First-principles data

Compound & Space group & Case & Method & Remark & Result & experiment \\
\hline
InMoO₄F & C2/m, No. 12 & - & PET-OMAD-S (machine-learned potential) & without LO-TO splitting & highest zone-center phonon frequency 967 cm⁻¹ & - \\
TiCu4Al & Cmmm & - & optB88-vdW & - & density of states within about 0.2 eV of the Fermi level 0.322 states/eV per atom & - \\
Co₃Si & Pm-3m, No. 221 & +1.5% equibiaxial strain in (111), other strain components zero & SevenNet-l3i5 (machine-learned potential) & - & energy relative to the unstrained cell 5.938 meV/atom; mean in-plane stress, positive in tension 5.836 GPa & - \\
Cd2OSe & P3m1 & at 1 GPa & N12 & without LO-TO splitting & highest zone-center phonon frequency 413 cm⁻¹ & - \\
MgIn₂GeN₄ & I-4, No. 82 & - & PET-MAD-S 1.6 (machine-learned potential) & - & formation energy -0.40 eV per atom & - \\
SiGe5 & P-4m2 & - & DFT-HSE06 & - & calculated smallest direct gap 0.911 eV & - \\
CaO₂ & Immm, No. 71 & biaxially strained by -2.25% in the (100) plane & DFT-r2SCAN & - & volume 12.5 Å³ per atom & - \\
ZrScAg8 & P4/m & - & rVV10 & - & density of states within about 0.4 eV of the Fermi level 0.327 states/eV per atom & - \\
MgFe₂O₃ & C2/m, No. 12 & at a pressure of 4.5 GPa & AM05 & not the ground state & density of states within about 0.4 eV of the Fermi level 0.718 states/eV per atom; largest spin moment on one atom 3.342 μB & - \\
SnPbSi₂Se₆ & P312, No. 149 & - & rVV10 & - & lowest optical phonon at the zone centre (negative if imaginary) 26.73 cm⁻¹ & - \\
Zn4SSe3 & Pmmm & - & DFT-r2SCAN & - & volume 18.1 Å³ per atom & - \\
MgPSe₂Br & C2/m, No. 12 & - & DFT-r2SCAN & - & formation energy -0.79 eV per atom & - \\
K₃NbSeTe₃ & R3m, No. 160 & - & DFT-HSE06 & - & calculated smallest direct gap 1.725 eV & - \\
Ba₂ZnF₆ & P-3m1, No. 164 & -1.5% [0001] uniaxial strain & DFT-PBEsol & - & energy relative to the unstrained cell 0.842 meV/atom; uniaxial stress, positive in tension -1.272 GPa & - \\
Mg₂CdZnSeS₃ & Pm, No. 6 & - & OFR2 & - & mean electron effective mass 0.21 electron masses & - \\
Ti₃Sn & Pm-3m, No. 221 & biaxially strained by +1.6% in the (001) plane & DFT-HSE06 & - & volume 18.0 Å³ per atom & - \\
RbPtH2 & Cmcm & - & DFT-PBEsol & doubtful: the k-mesh, or the interpolation on it, may be too coarse & density of states within about 0.2 eV of the Fermi level 0.153 states/eV per atom & - \\
YScCS & P-6m2, No. 187 & - & HISS & doubtful & calculated band gap 0.93 eV & - \\
Sr₄Au₄AsP₃ & Imm2, No. 44 & - & HISS & - & calculated band gap 0.76 eV & - \\
YInCO & R-3m, No. 166 & - & DFT-HSE06 & - & calculated smallest direct gap 1.265 eV & - \\
LiSnBr₃ & P2₁/m, No. 11 & +3.38% [100]/[010] shear strain & r²SCAN+D3(BJ)-ATM & - & calculated smallest direct gap 3.000 eV & - \\
Ta₃Ru & Immm, No. 71 & - & DFT-r2SCAN & - & volume 16.8 Å³ per atom & - \\
CuAl & Pmmn, No. 59 & keeping the AgAl lattice & DFT-PBEsol & - & density of states within about 0.4 eV of the Fermi level 0.337 states/eV per atom & - \\
open-framework Si (Si24) & Cmcm & +3.38% shear strain between [010] and [001] & spline MEAM (force field) & without LO-TO splitting & highest zone-center phonon frequency 614 cm⁻¹ & unstrained Si (diamond cubic, Fd-3m): highest zone-centre phonon = 520 cm⁻¹ (single crystal, micro-Raman) \\